Calculated properties

According to HSE, Ba3PtO4 (I4/mmm, No. 139) (+1% isotropic strain within the (001) plane) has a calculated minimum direct energy gap of 3.091 eV, an E(ε) − E(0) of 3.459 meV per atom and a mean in-plane stress (negative in compression) of 2.997 GPa.
In experiments on InP (P63mc), the band gap is 1.42 eV (nanostructure, 300 K, photoluminescence). At the B3PW91 level, wurtzite indium phosphide (P63mc, No. 186) (uniaxial strain ∥ [1-100]: +1.5%) shows a calculated minimum direct energy gap of 1.557 eV.
According to HSEsol, CaMg2Ga2N4 (Cm, No. 8) has a calculated minimum direct energy gap of 2.817 eV.
According to HSE, SrSnV2O8 (P-3m1, No. 164) (-1.5% isotropic strain within the (11-20) plane) has a calculated minimum direct energy gap of 4.995 eV.
According to DD-RSH-CAM, Hf2GeN4 (I-42d, No. 122) (uniaxial strain ∥ [001]: +2.4%) has a calculated minimum direct energy gap of 3.222 eV.
At the r²SCANh level, GaB2P3 (Imm2) shows a calculated minimum direct energy gap of 1.530 eV.
At the HSE level, CaTi2O5 (C2, No. 5) shows a calculated minimum direct energy gap of 4.430 eV.
At the r²SCANh level, Ag2InScO4 (P-3m1, No. 164) shows a calculated minimum direct energy gap of 2.859 eV.
According to RS-DDH, CsLiCdS2 (P3m1, No. 156) has a calculated minimum direct energy gap of 3.044 eV.
According to HISS, ordered In0.5Ga0.5AlO3 (R-3, No. 148) (uniaxial strain ∥ [0001]: +0.5%) has a calculated minimum direct energy gap of 6.285 eV.
According to GW (G0W0 from HSE06), Mg2ZnS3 (P-3m1, No. 164) has a calculated minimum direct energy gap of 3.882 eV.
At the DD-RSH-CAM level, CdZn5S4Se2 (P3m1) (at 2 GPa) shows a calculated minimum direct energy gap of 3.210 eV.
At the HSE level, MgCu2GeSe4 (I-42m) (-3% uniaxial strain along [001]) shows a calculated minimum direct energy gap of 1.341 eV, an E(ε) − E(0) of 2.707 meV per atom and a uniaxial stress σ (positive in tension) of -1.168 GPa.
According to r²SCAN, Rb2SeBr4 (I4/mmm, No. 139) has a calculated minimum direct energy gap of 2.143 eV.
At the vdW-DF-C09 level, SrMg2H6 (P4/mmm, No. 123) shows a calculated minimum direct energy gap of 2.972 eV.
According to GW (G0W0 from r²SCAN), double perovskite strontium aluminum tantalate (Fm-3m, No. 225) has a calculated minimum direct energy gap of 5.704 eV.
At the mBJ level, ordered AlAs0.2Sb0.8 (R3m, No. 160) shows a calculated minimum direct energy gap of 1.072 eV.
At the r²SCAN level, Ga4AlBN6 (R3, No. 146) shows a calculated minimum direct energy gap of 3.202 eV.
In the lab, SrCuSeF (P4/nmm) shows an optical gap of 2.8 eV (at an unstated temperature, by optical transmission, on a film). At the PBE0 level, SrCuSeF (P4/nmm) (on the lattice of SrCuSF) shows a calculated minimum direct energy gap of 3.618 eV.
According to SCAN, RbAlPH (P63mc, No. 186) (-3% isotropic strain within the (0001) plane) has a calculated minimum direct energy gap of 2.849 eV.
According to r²SCAN, Cd2SiS4 (I-42m, No. 121) (in the Hg2SiS4 lattice) has a calculated minimum direct energy gap of 3.051 eV.
At the LAK level, ordered Sc0.5Ga0.25Al0.25N (P4/mmm, No. 123) (+2.4% isotropic strain within the (001) plane) shows a calculated minimum direct energy gap of 1.508 eV.
According to HSE, Rb2KIrF6 (Fm-3m, No. 225) has a calculated minimum direct energy gap of 4.716 eV.
Measurements on Cd0.25Zn0.75S (alloy, P63mc) find a band gap of 3.2 eV (film, optical absorption). At the N12-SX level, CdZn3S4 (P-4m2) shows a calculated minimum direct energy gap of 3.045 eV.